Simulation summary

tetragonal KAgC₂ [P4₂/mmc]
functional: PET-OMAD-S (machine-learned potential)
V/N: 24.6 Å³/atom

alpha-magnesium pyrovanadate
functional: DFT-LDA
V/N: 11.3 Å³/atom
lab value: volume 11.74 Å³/atom (diffraction)

tetragonal Fe₂C (diiron carbide) [I4/mcm]
functional: MACE-MPA-0 (machine-learned potential)
V/N: 8.6 Å³/atom

orthorhombic Zr₃TiSe₈ [Imm2]
functional: PET-OMat-S (machine-learned potential)
V/N: 26.1 Å³/atom